{"compound": "Ca3Sr", "space_group": "Pm-3m", "method": "BLYP", "average DOS within approximately ±0.4 eV of the Fermi level [states/eV per atom]": 1.274}
{"compound": "Co", "space_group": "Fm-3m", "method": "DFT (r2SCAN)", "average DOS within approximately ±0.4 eV of the Fermi level [states/eV per atom]": 0.721, "degree of spin polarisation around EF [%]": -63.52, "maximum atom-resolved spin moment [Bohr magnetons]": 1.962, "observed": "Co (cubic close-packed (fcc), nanocrystalline, Fm-3m): ordered moment 1.8 μB (film, 21.6 nm, for Co, 300 K, SQUID magnetometry)"}
{"compound": "TiRu2Al", "space_group": "P4/mmm", "method": "PW91", "average DOS within approximately ±0.4 eV of the Fermi level [states/eV per atom]": 0.541}
{"compound": "Pd2Si", "space_group": "P31m", "system": "Zn substituting for Si (site 2 of 2), 1 in 9", "method": "DFT (PBEsol)", "average DOS within approximately ±0.4 eV of the Fermi level [states/eV per atom]": 0.305}
{"compound": "Ti2Ni", "space_group": "Fm-3m", "system": "neutral Ti_Ni, periodic cell with 24 atoms", "method": "AM05", "average DOS within approximately ±0.4 eV of the Fermi level [states/eV per atom]": 1.591}
{"compound": "WNbSe2S2", "space_group": "P3m1", "system": "neutral V_Nb, periodic cell with 24 atoms", "method": "GFN1-xTB (tight binding)", "average DOS within approximately ±0.4 eV of the Fermi level [states/eV per atom]": 0.448}
{"compound": "TiZr2HfN4", "space_group": "P2/m", "system": "Pb_Zr (site 2 of 2), substitution level 1/8", "method": "DFT (PBEsol)", "average DOS within approximately ±0.4 eV of the Fermi level [states/eV per atom]": 0.346}
{"compound": "B2 TiOs", "space_group": "Pm-3m", "method": "DFT (LDA)", "average DOS within approximately ±0.4 eV of the Fermi level [states/eV per atom]": 0.221}